scheelite-type VYO4, uniaxial [001] strain of -1%
functional: AM05
calculated direct band gap: 2.808 eV
measured: unstrained VYO4 (I41/amd): band gap 3.7 eV (phosphor host, Eu activated)

AlAuS2 in I-42d
functional: PET-OMAD-S (machine-learned potential)
atomic volume: 20 A^3/atom

La2H2Te2SeS in Pm
functional: DFT-r2SCAN
atomic volume: 27 A^3/atom

Sn3MgO4 in I4mm
functional: r2SCAN+rVV10
electron effective mass: 0.32 m_0

InGa5B2Sb8 in R3m, -3% uniaxial strain along [11-20]
functional: DFT-r2SCAN
atomic volume: 26 A^3/atom

BN in F-43m, uniaxial [001] strain of +3.6%, laterally clamped
functional: HISS
calculated direct band gap: 11.31 eV
strain energy: 19.95 meV/atom
uniaxial stress σ (positive in tension): 30.48 GPa
measured: BN (hexagonal (h-BN), P63/mmc): smallest direct gap 6.45 eV (film, doped, 300 K, photocurrent excitation spectroscopy)

Cs2H2SSe in P1
functional: AFQMC
cohesive energy of the solid: 2.878 eV atom⁻¹

Zn2CuMg in P6_3/mmc
functional: DFT-r2SCAN
atomic volume: 15 A^3/atom